DFT results

| Formula | Symmetry | System | Method | Result | experimental value |
|---|---|---|---|---|---|
| CdAl4As4S | R3m | - | SCAN | calculated band gap 1.9 eV | - |
| AgZn2 | P-3m1 | - | r2SCAN | D(E) averaged from about 0.2 eV below to about 0.2 eV above E_F 0.241 states/eV per atom; mean magnitude of the group velocity on the Fermi surface 12.65 10⁵ m/s | - |
| zincblende magnesium telluride | - | biaxially strained by +0.8% in the (001) plane | DSH | calculated lowest direct band-gap energy E_dir 3.677 eV | unstrained MgTe (F-43m): band gap = 3.6 eV |
| Ru5Pt3 | P-6m2 | - | PBEsol+DMFT | largest persistent d-electron local moment in the paramagnet 0.143 μ_B; instantaneous d-shell moment (maximum over sites) 1.598 μ_B; mass enhancement m*/m 1.120 | - |